DFT results

Compound  Space group  Case  lab value  Method  Remark  Result
chalcopyrite FeAgSe2  I-42d, #122  -  -  r2SCAN0  -  V/N 25 A^3/atom
cubic perovskite BTO  -  -  Young's modulus = 120 GPa (cubic, ceramic, above Tc), C11 = 214 GPa (cubic), C12 = 140 GPa (cubic); BaTiO3 (P4mm): Poisson's ratio = 0.31 (polycrystal); BaTiO3 (tetragonal, P4mm): shear modulus = 67 GPa (polycrystal, 293 K, isotropic average from single-crystal data)  r2SCAN+rVV10  -  orientation-averaged shear modulus G 122 GPa; aggregate Young's modulus 301 GPa; ν (polycrystalline) 0.230; elastic stiffness coefficient c11 327 GPa; elastic stiffness coefficient c12 116 GPa; elastic stiffness coefficient c13 116 GPa
CsCl-type rhodium aluminide  -  -  formation enthalpy = -212.7 kJ/mol, or -1.102 eV/atom (powder, direct synthesis calorimetry)  HSE06  -  ΔHf -1.3 eV/atom
antimonselite (antimony triselenide)  -  on the r2SCAN+rVV10 structure  band gap = 1.2 eV (300 K)  G0W0@PBE  -  calculated Eg 1.4 eV
silicon tetraiodide  Pa-3, #205  -  formation enthalpy = -199.3 kJ/mol (298 K)  r2SCAN+rVV10  -  ΔHf -0.4 eV/atom
uranium monoxide  Fm-3m, #225  -  -  r2SCANh  -  calculated Eg 0.0 eV
IrHo  Pm-3m, #221  -  -  r2SCAN0  in its own antiferromagnetic order; 4f moments left out  net magnetic moment μ 0.0 Bohr magnetons per atom
otavite (cadmium carbonate)  -  -  a = 4.921, c = 16.297 Å (powder XRD)  LDA  -  cell parameter a 4.900 angstrom; unit-cell parameter c 15.740 angstrom
hauerite (manganese disulfide)  Pa-3, #205  -  formation enthalpy = -223.8 kJ/mol, or -0.7732 eV/atom (hauserite, 298.15 K)  PET-OMat (a learned potential that was trained on PBE), at its own relaxed structure and not DFT's  -  ΔHf -0.3 eV/atom
strontium chromate  P2_1/c, #14  -  band gap = 2.44 eV (powder, UV-visible diffuse reflectance)  HSEsol  -  calculated Eg 4.4 eV
delta-molybdenum mononitride  P6_3mc, #186  -  MoN (phase not stated): formation enthalpy = -70 kJ/mol  vdW-DF-cx  -  ΔHf -0.6 eV/atom
CsSmGeSe4  P212121  -  volume = 31.04 Å³/atom (298 K, diffraction)  PBEsol  -  V/N 31 A^3/atom